{"compound": "BaSr2Cu4", "space_group": "Immm", "system": "on the lattice of BaSr2Ag4", "method": "DFT (LDA)", "D(E) averaged from about 0.2 eV below to about 0.2 eV above EF [states/eV per atom]": 0.523}
{"compound": "PbZrO3", "space_group": "Amm2", "system": "+1.5% shear strain between [100] and [010]", "method": "RS-DDH+SOC", "computed bandgap [eV]": 3.7}
{"compound": "Fe7Co", "space_group": "Fm-3m", "method": "DFT-HSE06", "magnetization M [μB per atom]": 2.9}
{"compound": "KZnP", "space_group": "P-6m2", "method": "DFT-HSE06", "ρ_calc [g/cm³]": 3.023, "mean NN distance [angstrom]": 2.736, "a-axis lattice constant [angstrom]": 4.082, "c lattice constant [angstrom]": 5.156, "avg. NN distance at the K site (12 neighbors) [angstrom]": 3.493}
{"compound": "MgAg2SnTe4", "space_group": "Ama2", "method": "PBE0-1/3", "computed bandgap [eV]": 2.0}
{"compound": "SrTlO6Br", "space_group": "P312", "method": "DFT-PBEsol", "lowest ω_opt(Γ) (< 0 if imaginary) [cm^-1]": 31.65}
{"compound": "BaNiPb3", "space_group": "I4mm", "method": "DFT-PBEsol", "compression modulus [GPa]": 54}
{"compound": "LiNbRhIn", "space_group": "F-43m", "method": "rSCAN", "enthalpy of formation [eV per atom]": -0.4}
{"compound": "Mg2Pd5Ag3Au2", "space_group": "Cm", "system": "at 5 GPa", "method": "WC", "mean atomic volume [A^3/atom]": 15}
{"compound": "Hf2Pt2S3Se5", "space_group": "P3m1", "system": "+2% uniaxial strain along [1-100]", "method": "DFT (LDA)", "computed minimum direct energy gap [eV]": 0.923}
{"compound": "Ti2PtCuAl2", "space_group": "P-6m2", "system": "-2.4% uniaxial strain along [1-100]", "method": "DFT-HSE06", "D(E) averaged from about 0.2 eV below to about 0.2 eV above EF [states/eV per atom]": 0.576, "energy relative to the unstrained structure [meV/atom]": 6.180, "axial stress under uniaxial loading (tensile positive) [GPa]": -5.463}
{"compound": "BaAg2Ge3", "space_group": "P6/mmm", "system": "on the lattice of BaAg2Sn3", "method": "optB86b-vdW", "D(E) averaged from about 0.2 eV below to about 0.2 eV above EF [states/eV per atom]": 0.469}
{"compound": "GaCu2Ag", "space_group": "P4/mmm", "method": "DFT-r2SCAN", "lowest ω_opt(Γ) (< 0 if imaginary) [cm^-1]": -45.71}
{"compound": "Cd2SnCuO4", "space_group": "Imm2", "method": "MN15-L", "D(E) averaged from about 0.2 eV below to about 0.2 eV above EF [states/eV per atom]": 0.244}
{"compound": "Mg2Pd2Ga3", "space_group": "C2/m", "method": "TM", "remark": "doubtful: it includes the strain energy of another functional's geometry", "enthalpy of formation [eV per atom]": -0.5}
{"compound": "Pt4NiCu5", "space_group": "P4/mmm", "system": "+1% biaxial strain in the (001) plane", "method": "EAM (force field)", "remark": "doubtful: it relaxed to a cell whose proportions differ from the given one's by over 8%", "energy relative to the unstrained structure [meV/atom]": 0.954, "⟨σ∥⟩ (tension positive) [GPa]": 1.182}
{"compound": "Mn3IrRhS8", "space_group": "Cm", "system": "at 4 GPa", "method": "DFT-r2SCAN", "magnetization M [μB per atom]": 0.8}
{"compound": "SrLaRu2Ge2", "space_group": "P4mm", "system": "+4.5% shear strain between [100] and [001]", "method": "DFT (LDA)", "D(E) averaged from about 0.2 eV below to about 0.2 eV above EF [states/eV per atom]": 0.726, "energy relative to the unstrained structure [meV/atom]": 3.128, "shear stress [GPa]": 1.034}
{"compound": "SrFeAlSe4", "space_group": "P4/nbm", "method": "DFT-PBEsol", "computed bandgap [eV]": 0.0}
{"compound": "Pu4BiAs3", "space_group": "Pm-3m", "method": "rVV10", "mean atomic volume [A^3/atom]": 28}
{"compound": "TiAl2", "space_group": "P6_422", "method": "MACE-MPA-0 (machine-learned potential)", "mean atomic volume [A^3/atom]": 17, "measured": "TiAl2 (Cmmm): volume = 16.09 Å³/atom (diffraction)"}
{"compound": "ordered Zr0.375Hf0.625Si", "space_group": "Pm", "method": "mBEEF", "remark": "doubtful: it includes the strain energy of another functional's geometry", "enthalpy of formation [eV per atom]": -0.8}
{"compound": "Ga5AlAs4Sb2", "space_group": "P3m1", "system": "+2.4% biaxial strain in the (0001) plane", "method": "DFT-r2SCAN", "energy relative to the unstrained structure [meV/atom]": 12.49, "⟨σ∥⟩ (tension positive) [GPa]": 3.350}
{"compound": "ZnIn4P4Te", "space_group": "R3m", "method": "SevenNet-0 (machine-learned potential)", "compression modulus [GPa]": 53}
{"compound": "Ga3Al3P4As2", "space_group": "P3m1", "method": "DFT-HSE06", "elastic-constant Debye temperature TD [K]": 444.5}
{"compound": "Hf3ZrS4Se4", "space_group": "P-3m1", "method": "r2SCAN-L", "computed minimum direct energy gap [eV]": 1.233}
{"compound": "Ag4Co", "space_group": "Ibam", "system": "+1.5% uniaxial strain along [100]", "method": "optB88-vdW", "magnetization M [μB per atom]": 0.3}
{"compound": "C3H8ClNO4", "space_group": "P21/c", "system": "at 1 GPa", "method": "rVV10", "effective mass of electrons [m_0]": 1.48}
{"compound": "UAuAs2", "space_group": "P4/nmm", "method": "DFT-HSE06", "computed bandgap [eV]": 0.0}
{"compound": "Na3Cl2Br", "space_group": "P-3m1", "method": "PET-OMAD-S+D3(BJ) (machine-learned potential)", "enthalpy of formation [eV per atom]": -1.9}
{"compound": "Gadox (Gd2O2S)", "system": "+2.25% biaxial strain in the (11-20) plane, other dimensions held", "method": "CHGNet 0.3.0 (machine-learned potential)", "energy relative to the unstrained structure [meV/atom]": 12.01, "⟨σ∥⟩ (tension positive) [GPa]": 4.310}
{"compound": "LiBSe2", "space_group": "I-42d", "method": "DFT-PBEsol", "elastic-constant Debye temperature TD [K]": 329.9}